At the PBE level, the (100) tetragonal ZrMoTe8 surface (space group P422, #89) (film thickness 6.5 Å) (remark: doubtful: it includes the strain energy of another functional's geometry) shows a surface energy per unit area of 0.11 J m⁻². According to LDA, MgZn4S5 (space group R3m) has a G_Hill of 30.94 GPa, a Hill-averaged Young's modulus of 82.26 GPa, an elastic stiffness coefficient c11 of 131.5 GPa and an elastic stiffness coefficient c12 of 58.50 GPa. According to PBE+D3(BJ), Al substituting for Si in Sn3SiGe4 (space group P-43m) (1 in 4) (remark: doubtful) has a N(E) within ~0.4 eV of EF of 0.123 states/eV per atom. According to AM05, orthorhombic Cs2SiCl3F3 (space group Fmm2, #42) (remark: doubtful: it includes the strain energy of another functional's geometry) has a Cs2SiF6–Cs2SiCl6 mixing energy (Fm-3m endmembers as reference) of 6.695 meV per atom. At the SCAN level, the (110) surface of CsCl-type TlI (space group Pm-3m) (14.9 Å film) (remark: doubtful: it includes the strain energy of another functional's geometry) shows a surface energy per unit area of 0.15 J m⁻². According to LDA, a two-dimensional crystal of rhombohedral CrCl3 (space group R-3, #148) (2 ML) has a calculated Eg of 1.50 eV. Experimentally, CrCl3 (2D monolayer of edge-sharing CrCl6 octahedra, R-3) has a band gap of 2.68 eV (monolayer, film, 4.3 K, scanning tunnelling spectroscopy). At the LDA level, the point defect H_{i}^{0} in trigonal Sn3SSe5 (space group P31m, #157) (calculated in a cell of 27 atoms) shows a calculated largest eigenvalue gap in the neighborhood of the Fermi level of 0.539 eV and a calculated E_LUMO − E_HOMO of 0.000 eV. In the lab, undoped Sn3SSe5 (alloy, P-3m1) shows an optical gap of 1.41 eV (300 K, piezoreflectance). At the HSE06@PBE level, the (010) monoclinic LaYO3 surface (space group P21/m, #11) (film thickness 7.5 Å) shows a calculated direct band gap of 4.535 eV. At the PBE level, monoclinic CaMg2As2 (space group C2/m, #12) shows a max. Γ phonon freq. (computed cell) of 321.4 1/cm. At the PBE level, trigonal Co2Cu (space group P-3m1, #164) (remark: doubtful: it includes the strain energy of another functional's geometry) shows a formation energy from the elements of 0.09 eV/atom. According to revPBE+D3(BJ), the (100) surface of rutile GeO2 (space group P42/mnm) (8.9 Å film) (remark: doubtful: it includes the strain energy of another functional's geometry) has a surface energy per unit area of 1.27 J m⁻². At the HSE06@PBE level, a two-dimensional crystal of orthorhombic GeS (2 ML) shows a valence band maximum below the vacuum level of 5.29 eV. As measured, GeS (orthorhombic layered, Pnma) has an ionisation energy of 5.74 eV (XPS). At the PBEsol level, orthorhombic ScHf2ZrN (space group Cmcm, #63) shows a formation energy from the elements of -0.82 eV/atom. According to PBE, a neutral Bi-on-Sb antisite in a sheet of BiSbTe3 (20-atom cell, from the pure elements) has an energy of formation of -0.26 eV. At the r2SCAN level, orthorhombic PtPd5Si3 (space group Amm2, #38) shows a N(E) within ~0.4 eV of EF of 0.210 states/eV per atom. At the PBE level, the point defect Ga_{Sn} in tetragonal Mg6HgSn (space group P4/mmm, #123) (1 in every 4 substituted) shows a ΔE_sub of 0.23 eV. At the PBEsol level, the point defect Ru_{Co} in cubic TaMoCo4 (space group F-43m, #216) (1 in every 16 substituted) shows a N(E) within ~0.4 eV of EF of 1.589 states/eV per atom. According to HSEsol, the (11-20) hexagonal WO3 surface (space group P6/mmm, #191) (film thickness 8.6 Å) has an E_vac − E_CBM of 6.22 eV. In the lab, WO3 (P21/c) shows an electron affinity of 6.4 eV. At the PBEsol level, the point defect P_{O} in rock-salt CdO (1 in every 16 substituted) (remark: doubtful: the moment doesn't fit the electron count, so bands are partly filled on this k-mesh) shows a total spin magnetic moment of the cell of 0.852 Bohr magnetons and a highest spin magnetic moment among all atomic sites of 0.114 Bohr magnetons. According to HSE06+D3(BJ), monoclinic Al7InP3As2Sb3 (space group Pm, #6) (remark: doubtful: it includes the strain energy of another functional's geometry) has an In8P3As2Sb3–Al8P3As2Sb3 mixing energy (Pm endmembers as reference) of 11.63 meV per atom. According to r²SCAN+rVV10, tetragonal GeO (space group P4/nmm, #129) has a cell volume per atom of 13.6 Å³ per atom. According to SevenNet-l3i5 (machine-learned potential), trigonal PtNiAl3 (space group P3m1, #156) has a B0 of 153 GPa. According to PBE+D3, the (110) thortveitite-type Mg2As2O7 surface (film thickness 5.2 Å) has an E_vac − E_CBM of 4.15 eV. According to PET-MAD-S 1.6 (machine-learned potential), tetragonal Nb5VSn2 (space group P-4m2, #115) has a formation energy from the elements of -0.18 eV/atom.